DFT results

W2SnP [P4mm] by GGA-PBEsol → elastic-constant Debye temperature TD 387.9 K
K2NaTa3O9 [P-3m1] by MACE-MPA-0 (machine-learned potential) → VRH shear modulus G 109.1 GPa, Hill Young's modulus EH 271.9 GPa, c11 318.0 GPa, c12 98.39 GPa, c13 120.7 GPa, c33 294.6 GPa
Ga5N2As2Sb [R3m] by GGA-PBEsol → minimum optical phonon frequency ω_min at the Γ point (imaginary modes negative) 33.82 1/cm
CdAu2Zn [P4/mmm] by rMS-RPBEl → N(E) within ~0.2 eV of EF 0.235 states/eV per atom, average vF 13.63 10⁵ m/s
CaScCu2Si2 [P-3m1] by SevenNet-0 (machine-learned potential) → B0 75 GPa
CsLi2N [P1] by r²SCAN → electron effective mass m* 0.29 mₑ
WHf3S8 [P-6m2] by r2SCAN+D3(BJ) → N(E) within ~0.4 eV of EF 0.226 states/eV per atom
InSb2O4Br [P4/mmm] by evGW0@r2SCAN → calculated Eg (direct) 2.717 eV, 50th-percentile optical transition energy 6.742 eV
Fr2MoOBr5 [I4mm], on the lattice of Fr2MoOCl5 by HLE17 → maximum local spin moment 0.973 μB
Heusler HfPd2Sn [Fm-3m], +1.6% biaxial strain in the (001) plane by GGA-PBEsol (remark: without LO-TO splitting) → highest-frequency Γ mode without LO–TO splitting 156 1/cm
PdAgO2 [Pmna] by GGA-PBEsol → a-axis lattice constant 5.403 Å, lattice parameter b 4.468 Å, cell parameter along the c axis 4.395 Å, ρ 7.711 g cm⁻³, ⟨dNN⟩ 2.039 Å
Hg2SnGeAs4 [I-42m] by WC (remark: doubtful: it includes the strain energy of another functional's geometry) → formation enthalpy 0.1 eV/atom
alpha-TiPt, +2% biaxial strain in the (001) plane by r2SCAN+SOC → V/N 16 Å^3/atom; vs measured: unstrained TiPt (Pm-3m): volume 16.26 Å³/atom (diffraction)
BaZrAsPO8 [Cm], -1.6% biaxial strain in the (001) plane by GGA-PBEsol → calculated energy band gap 4.1 eV
GaAl6P4As3 [R3m], -1% biaxial strain in the (11-20) plane by GGA-PBEsol → calculated Eg (direct) 1.505 eV
La2Ge2Se [R-3m] by HSE → B0 67 GPa
MnCu2Al [Fm-3m], on the lattice of MnNi2Al by HISS → magnetic moment per atom 1.0 μB per atom; vs measured: unstrained MnCu2Al (Fm-3m): saturation moment per atom 0.95 μB (moment per Mn)
MgZn2F6 [P-31m] by HSE → calculated Eg (direct) 7.367 eV
ZnYPd2 [P4/mmm] by PET-OMat-S (machine-learned potential) → VRH shear modulus G 31.09 GPa, Hill Young's modulus EH 84.60 GPa, c11 123.4 GPa, c12 87.79 GPa, c13 85.88 GPa, c33 148.3 GPa
Ba2LaRuO6 [P-1] by HSE (remark: not the ground state) → formation enthalpy -2.5 eV/atom
chalcopyrite ZnGeP2 [I-42d] by GGA-PBEsol (remark: without LO-TO splitting) → highest-frequency Γ mode without LO–TO splitting 386 1/cm; vs measured: highest zone-centre phonon 399 cm⁻¹ (optical phonon spectroscopy)
zincblende MgSe by HSE → calculated Eg (direct) 3.647 eV; vs measured: band gap 4.05 eV (zinc blende, 300 K)
Zr2TiNb6 [Fmmm], at 9 GPa by DFT-LDA → N(E) within ~0.2 eV of EF 1.555 states/eV per atom
MgScZr2C [P4/mmm] by GGA-PBEsol → calculated energy band gap 0.0 eV